Computed values

At the DFT (PBEsol) level, SnPbAl2O6 (space group Pmm2) shows a volume of 18 Å³ per atom.
At the SevenNet-l3i5 (machine-learned potential) level, Cu3Ru2 (space group R-3m) shows a volume of 13 Å³ per atom.
At the CHGNet 0.3.0 (machine-learned potential) level, Ga2AlN3 (space group I-4m2) shows a volume of 11 Å³ per atom.
At the DFT (PBEsol) level, a sheet of Zn2PBr (+1.5% uniaxial strain along a shortest lattice vector, other dimensions held) shows a mean distance to the nearest neighbour of 2.355 Å, a height between the outermost atoms of 3.606 Å, a shortest distance from P to its first shell of neighbours of 2.250 Å and a longest distance from P to its first shell of neighbours of 2.305 Å.
At the DFT (PBEsol) level, Ti2ZrO6 (space group C2) (+1.5% biaxial strain in the (100) plane) shows a longest distance from Zr to its first shell of neighbours of 1.956 Å.
According to DFT (PBEsol), HfZr3S8 (space group Pmmm) (remark: doubtful: it includes the strain energy of another functional's geometry) has an energy of formation of -1.3 eV per atom.
According to PBE+D3(BJ), Sn2TiSe6 (space group C2/m) (-1.5% uniaxial strain along [010], other dimensions held) has a density of states within about 0.2 eV of the Fermi level of 0.307 states/eV per atom, an energy relative to the unstrained cell of 1.879 meV/atom and a uniaxial stress, positive in tension of -1.500 GPa.
According to SevenNet-l3i5 (machine-learned potential), InBN2 (space group P3m1) (remark: without LO-TO splitting) has a top optical phonon of 1098 cm⁻¹.
At the DFT (r2SCAN) level, Ag3Cu3Sn2 (space group Pmm2) (+1.5% biaxial strain in the (100) plane) (remark: doubtful) shows an energy relative to the unstrained cell of 1.776 meV/atom.
At the rSCAN level, ordered Mg0.2Cd0.8O (space group R3m) (remark: doubtful: it includes the strain energy of another functional's geometry) shows an energy of formation of -1.5 eV per atom.
According to hybrid DFT (HSE06), PdNa2I6 (space group I4/mmm) has a computed band gap of 0.7 eV.
According to DFT (PBE), cubic BTO (+1% uniaxial strain along [111]) has a volume of 13 Å³ per atom. Measurements on unstrained BaTiO3 (Pm-3m) find a volume of 12.86 Å³/atom (diffraction).
At the DFT (r2SCAN) level, InAu2 (space group P6_3/mmc) (at 15 GPa) shows a volume of 17 Å³ per atom.
At the revPBE level, VLiF4 (space group I4_1/a) (spins ferromagnetic) (remark: doubtful: it includes the strain energy of another functional's geometry) shows an energy of formation of -2.6 eV per atom.
At the DFT (r2SCAN) level, WPBr (space group P-6m2) shows a density of states within about 0.2 eV of the Fermi level of 0.841 states/eV per atom.
At the optB88-vdW level, zinc silicon nitride (space group R3m) (-1% biaxial strain in the (0001) plane) shows a volume of 11 Å³ per atom.
At the PBE+D3(BJ) level, aluminium chloride (space group C2/m) (+2% biaxial strain in the (001) plane) shows a computed smallest direct gap of 5.207 eV.
According to DFT-LDA, indium monosulfide (space group P-6m2) (remark: doubtful: it includes the strain energy of another functional's geometry) has an energy of formation of -0.6 eV per atom. In the lab, InS (Pnnm) shows a formation enthalpy of -138.1 kJ/mol, or -0.7157 eV/atom (298.15 K).
According to WC, FeMnW2 (space group P4/mmm) has a density of states within about 0.2 eV of the Fermi level of 1.133 states/eV per atom, a spin polarisation near the Fermi level of 45.38 % and a largest spin moment on one atom of 1.761 μB.
At the DFT (PBEsol) level, Cu8PdMg3 (space group P-4m2) shows a volume of 13 Å³ per atom.
At the DFT (PBE) level, wurtzite tin carbide (remark: doubtful) shows a static permittivity of 14.
According to HSE06@PBE, GeSiN2O (space group Cm) has a computed smallest direct gap of 4.792 eV.
According to PET-OMAD-S (machine-learned potential), Pb2CGe (space group R3m) has a bulk modulus of 51 GPa.
At the DFT (r2SCAN) level, ScSbO4 (space group I-4) shows a shear modulus (Hill average) of 5.37 GPa, a Young's modulus (Hill average) of 13.08 GPa, an elastic constant C11 of 23.25 GPa, an elastic constant C12 of -7.18 GPa and an elastic constant C13 of 4.48 GPa.
According to DFT-LDA, Cu3AuAs2 (space group P-4m2) has a density of 10.10 g/cm³, a mean distance to the nearest neighbour of 2.456 Å, a lattice constant a of 3.827 Å, a lattice constant c of 6.033 Å and a mean distance from the Au site to its 12 nearest neighbours of 2.667 Å.
According to DFT (PBEsol), Pd6TiGe3Si3 (space group P-6m2) has an energy of formation of -0.4 eV per atom.
At the PET-OMAD-S (machine-learned potential) level, CdCsSb (space group P4/nmm) shows a shear modulus (Hill average) of 11.47 GPa, a Young's modulus (Hill average) of 28.38 GPa, an elastic constant C11 of 38.48 GPa, an elastic constant C12 of 6.59 GPa, an elastic constant C13 of 12.08 GPa and an elastic constant C33 of 24.97 GPa.
According to DFT (PBEsol), NaCl-type holmium bismuthide (+3% shear strain between [110] and [001]) (remark: doubtful) has a density of states within about 0.2 eV of the Fermi level of 1.898 states/eV per atom, a mean Fermi velocity of 1.413 10⁵ m/s, a spin polarisation near the Fermi level of -79.30 % and an energy relative to the unstrained cell of -10.40 meV/atom.
According to DFT (PBEsol), TlGaBi2 (space group P4/mmm) has a volume of 28 Å³ per atom.
According to WC, ordered Mo0.5W0.5O3 (space group P4mm) has a volume of 14 Å³ per atom.
At the DFT (PBE) level, SnWO5 (space group Pm) (-1.6% biaxial strain in the (001) plane) (remark: doubtful) shows a mean electron mass of 0.73 electron masses.
At the hybrid DFT (HSE06) level, KPS3 (space group C2/m) shows a computed smallest direct gap of 2.935 eV.